When BiAu2SbS4 [Cc] (uniaxially strained by +1.5% along [001]) is calculated with HSE (remark: doubtful: the cell may not be fully relaxed), the calculated lowest direct bandgap is 2.347 eV.
When Bi5SbTe6 [P3m1] (-1.5% biaxial strain in the (0001) plane) is calculated with PBE+D3(BJ), the length of lattice vector a is 4.335 Å, the length of lattice vector c is 24.16 Å, the ρ is 8.162 g cm⁻³, the average nearest-neighbor distance ⟨dNN⟩ is 3.072 Å, the shortest center-to-vertex distance in the Bi coordination polyhedron is 3.044 Å and the maximum distance from Bi to its first-shell neighbors is 3.238 Å.
When GaAlBP3 [P3m1] is calculated with r²SCAN, the average electron effective mass is 0.44 m₀.
When V6O13 [C2/m] ((001)-plane biaxial strain: -1%) is calculated with GGA-PBE, the density of states N(E) averaged over approximately EF ± 0.4 eV is 0.319 states/eV per atom, the spin polarisation in the vicinity of the Fermi level is 62.67 %, the largest atomic spin magnetic moment is 0.726 Bohr magnetons, the strain energy is 2.747 meV atom⁻¹ and the mean in-plane stress σ∥ (positive = tensile) is -3.745 GPa.
When Bi2Mg2Ca [P-3m1] ((0001)-plane biaxial strain: +1%, cell clamped out of plane) is calculated with PBE+D3(BJ), the average electron effective mass is 0.04 m₀.
We ran GFN1-xTB (tight binding) on GaIn3N4 [Cm] ((100)-plane biaxial strain: -2.4%) and found that its strain energy is 8.981 meV atom⁻¹ and its mean in-plane stress σ∥ (positive = tensile) is -3.824 GPa.
When ZnCdS2 [P-4m2] (constrained to the CdZnSe2 lattice) is calculated with PET-OMAD-S (machine-learned potential) (remark: without LO-TO splitting), the highest phonon wavenumber at q = 0 (without LO–TO splitting) is 253 cm^-1.
When Pd8Ge3Si5 [Cm] is calculated with PET-OMat-S (machine-learned potential), the B0 is 134 GPa.
When NaCs2I3 [P-3m1] is calculated with RPBE+D3, the frequency of the lowest Γ-point optical mode (negative values denote imaginary frequencies) is 34.39 cm^-1.
We ran r2SCAN+rVV10 on Sc2Te3 [R-3m] (remark: doubtful: it includes the strain energy of another functional's geometry) and found that its formation energy is -1.38 eV per atom.
When TaTiC2 [P4/mmm] is calculated with revPBE, the θD from the mean sound velocity is 700.4 K.
As measured, NiCl2 (R-3m) at ambient pressure has a volume of 20.31 Å³/atom (diffraction). When CdCl2-type NiCl2 [R-3m] (at 3 GPa) is calculated with LDA, the volume per atom is 16.9 Å^3/atom.
We ran WC on K2Sn2O3 [I213] (+0.8% biaxial strain in the (111) plane) and found that its hole effective mass mh* harmonically averaged over directions is 0.191 m₀, its strain energy is 0.483 meV atom⁻¹ and its mean in-plane stress σ∥ (positive = tensile) is 0.464 GPa.
When SnIn6 [C2/m] ((001)-plane biaxial strain: +0.75%) is calculated with GGA-PBEsol, the volume per atom is 26.0 Å^3/atom.
We ran revPBE on InAlB2Sb4 [P-4m2] ((110)-plane biaxial strain: +2%, cell clamped out of plane) and found that its density of states N(E) averaged over approximately EF ± 0.4 eV is 0.119 states/eV per atom.
We ran PBE+D3(BJ) on TaAsI [R3m] (at a pressure of 1 GPa) and found that its volume per atom is 22.2 Å^3/atom.
Measurements on ZnS (P63mc) find a band gap of 3.85 eV (4H). We ran revPBE on 4H-ZnS and found that its calculated lowest direct bandgap is 2.153 eV.
When unstrained TiBaO3 (R3m) is measured, the highest zone-centre phonon is 522 cm⁻¹ (single crystal, Raman scattering). We ran GGA-PBEsol on rhombohedral TiBaO3 [R3m] ((0001)-plane biaxial strain: -1.5%) (remark: without LO-TO splitting) and found that its highest phonon wavenumber at q = 0 (without LO–TO splitting) is 528 cm^-1.
In the lab, Nb (Im-3m) at ambient pressure shows a volume of 18.07 Å³/atom (diffraction). When Nb [Im-3m] (at a pressure of 4 GPa) is calculated with GFN1-xTB (tight binding), the volume per atom is 18.4 Å^3/atom.
When MoHf3Si4 [Pm] is calculated with PET-OMat-S (machine-learned potential), the frequency of the lowest Γ-point optical mode (negative values denote imaginary frequencies) is 115.4 cm^-1.
When ScGe2SbTe5 [P3m1] is calculated with rVV10, the frequency of the lowest Γ-point optical mode (negative values denote imaginary frequencies) is 11.28 cm^-1.
When W4FeNiB4 [C2/m] is calculated with SevenNet-l3i5 (machine-learned potential), the volume per atom is 10.4 Å^3/atom.
We ran GGA-PBEsol on Ga2O3 [R3m] (constrained to the Al2O3 lattice) and found that its frequency of the lowest Γ-point optical mode (negative values denote imaginary frequencies) is 126.1 cm^-1.
When HfZr2TiSi8 [Cm] (+4.5% shear strain between [001] and [010]) is calculated with LDA, the density of states N(E) averaged over approximately EF ± 0.4 eV is 0.272 states/eV per atom.
We ran GFN1-xTB (tight binding) on hexagonal InN ((0001)-plane biaxial strain: +1.5%) and found that its strain energy is 3.192 meV atom⁻¹ and its mean in-plane stress σ∥ (positive = tensile) is 1.935 GPa.
As measured, YAlO3 (perovskite, Pnma) has a formation enthalpy of -1813.4 kJ/mol (298 K). When YAlO3 [R-3c] is calculated with SevenNet-l3i5 (machine-learned potential), the formation energy is -3.28 eV per atom.
We ran GGA-PBE on Ni2CoPtGe2Si2 [Pm] ((010)-plane biaxial strain: -1.5%, cell clamped out of plane) and found that its density of states N(E) averaged over approximately EF ± 0.2 eV is 0.303 states/eV per atom, its strain energy is 6.653 meV atom⁻¹ and its mean in-plane stress σ∥ (positive = tensile) is -5.458 GPa.
We ran GGA-PBEsol on PbZrO3 [Amm2] (+3% biaxial strain in the (100) plane, other dimensions held) (remark: without LO-TO splitting) and found that its highest phonon wavenumber at q = 0 (without LO–TO splitting) is 508 cm^-1.
We ran LDA on NiIrGeSi [Pmn2_1] (remark: doubtful: it includes the strain energy of another functional's geometry) and found that its formation energy is -0.51 eV per atom.
We ran GGA-PBE on SbFeO3 [R3m] (+0.75% uniaxial strain along [0001]) and found that its hole effective mass mh* harmonically averaged over directions is 1.607 m₀, its largest atomic spin magnetic moment is 3.740 Bohr magnetons, its strain energy is 0.150 meV atom⁻¹ and its tension-positive uniaxial stress is 0.734 GPa.
When rock-salt AlP [Fm-3m] is calculated with RPBE (remark: doubtful: it includes the strain energy of another functional's geometry), the E − EWZ is 315.8 meV atom⁻¹.
We ran rigid-ion Morse (force field) on Cu2O [Pn-3m] (+1.2% biaxial strain in the (111) plane) and found that its strain energy is 1.221 meV atom⁻¹ and its mean in-plane stress σ∥ (positive = tensile) is 1.310 GPa.